Computed values

Crystal & Space group & System & Method & Remark & Magnetic moment [μ_B/atom] & experiment \\
\hline
chromium gold silicide (Cr₂Au₅Si) & Pbam & - & MS0 & not the ground state & 0.96 & - \\
Mn4PdPtNi4 & P4/m & - & DFT (LDA) & - & 1.60 & - \\
hafnium zirconium vanadium sulfide (HfZrVS₆) & R3 & - & rVV10+SOC & - & 0.11 & - \\
strontium lanthanum iron oxide (Sr₂LaFe₃O₉) & P3̄m1 & +1% biaxial strain in the (0001) plane & DFT-HSE06 & - & 0.87 & - \\
samarium scandium silicide (SmScSi) & I4/mmm & +2.4% biaxial strain in the (100) plane & DFT-PBEsol & - & 2.01 & - \\
Cr3Pt5 & P4/mmm & - & DFT (LDA) & - & 0.10 & - \\
Co4Ni & Immm & -1% biaxial strain in the (100) plane & DFT-PBEsol & - & 1.40 & - \\
Fe4PdPtB4 & P4/m & spins alternating (001) planes & r2SCAN-L & - & 0.00 & - \\
Co4PtNiAl2 & Cmmm & - & DFT-PBEsol & - & 0.68 & - \\
Pt4NiCu5 & P4/mmm & +2% biaxial strain in the (001) plane & DFT (LDA) & - & 0.03 & - \\
Mn₂SiGe & P2₁ & +0.8% biaxial strain in the (001) plane & DFT-r2SCAN & - & 1.08 & unstrained MnSi0.5Ge0.5 (alloy, B20 cubic chiral, P213): saturation moment per atom = 0.5 μB (high-field magnetization) \\
Fe3Cu2 & R-3m & - & DFT-HSE06 & not the ground state & 1.74 & - \\
MnCu5Sb & P4/mmm & - & SCAN & - & 0.61 & - \\
Fe-Ni-Zn compound FeNi₄Zn₃ & P4/mmm & +1% biaxial strain in the (001) plane & DFT-PBEsol & - & 0.42 & - \\
copper(II) niobate (CuNb₂O₆) & C2/m & - & DFT (LDA) & not the ground state & 0.11 & - \\
Pu2O2S & P-3m1 & +1.6% uniaxial strain along [0001] & WC & - & 2.00 & - \\
W-Co compound WCo₇ & Fm3̄m & - & v2-sregTM & - & 1.04 & - \\
MnAuNiAl & Pmmm & - & DFT-PBEsol & not the ground state & 0.84 & - \\
MnPt3 & P4/mmm & +1.6% biaxial strain in the (001) plane & DFT-r2SCAN & - & 0.00 & unstrained MnPt3 (Pm-3m): saturation moment per atom = 1.01 μB \\
chromium rhodium telluride (CrRh₂Te₄) & C2/m & -3% biaxial strain in the (100) plane & BEEF-vdW & - & 0.39 & - \\
uranium copper arsenide (UCuAs₂) & P4/nmm & - & OFR2 & - & 0.55 & net moment = 0.318 μB/atom (by magnetic measurements, on a single crystal) \\
NiB2O4 & C2/c & spins parallel & PBE0-1/3 & - & 0.29 & - \\
chromium tin sulfide (CrSnS₂) & R3̄m & spins 120° spiral & HISS & - & 0.00 & - \\
MgMnSi & P4/nmm & - & DFT-PBEsol & - & 0.56 & - \\
V₂ClI₅ & Amm2 & - & DFT (LDA) & - & 0.49 & - \\
indium chromium oxide (InCrO₂) & C2/m & -0.75% biaxial strain in the (010) plane & DFT-r2SCAN & - & 0.00 & - \\
CoNi5 & P4/mmm & +1.5% biaxial strain in the (001) plane & PBEsol+SOC & - & 0.78 & - \\
LTO La₂NiO₄ & - & - & DFT-HSE06 & - & 0.29 & - \\
wolframite-type nickel(II) molybdate & - & -3% biaxial strain in the (001) plane & DFT-PBEsol & - & 0.33 & - \\
chromium vanadium molybdenum oxide (CrV₂MoO₆) & R3 & -0.8% biaxial strain in the (0001) plane & DFT-PBEsol & - & 0.06 & - \\
FePt3Ni2 & P1 & Cm order & r2SCAN+rVV10 & - & 0.99 & - \\
Y-Co-In compound YCo₂In & P6₃/mmc & - & vdW-DF-cx & - & 0.43 & - \\